With LDA, we obtain for Ni3Sn4 [C2/m] a lattice parameter along the a axis of 12.02 Å, a unit-cell parameter b of 3.994 Å, a c-axis length of 5.140 Å, a density ρ of 9.079 g cm⁻³, a mean NN distance of 2.548 Å and a β (conventional cell) of 105.3 deg. In experiments on Ni3Sn4 (C2/m), a = 12.214, b = 4.06, c = 5.219 Å (diffraction, on the paper's own axes) and the density is 8.65 g/cm³ (298 K).
With r2SCAN, we obtain for Li2Mn3NbO8 [C2/m] (remark: doubtful: the cell isn't fully relaxed) a largest on-site spin moment of 3.680 μB.
Calculations on a neutral Al vacancy defect (Vac_Al) (next to 6 Al and 4 Ni) in Rh2Ni3Al10 [P4/mmm] (30-atom cell, chemical potentials of the pure elements) with PBE (remark: doubtful: it includes the strain energy of another functional's geometry) yield a defect formation enthalpy ΔHf of 1.3 eV.
Calculations on a 2D sheet of ordered GaSe0.5S0.5 [R3m] (N = 2 layers) with PET-OMat-S+D3(BJ) (machine-learned potential) yield an energy of cleavage of 0.3 J/m2.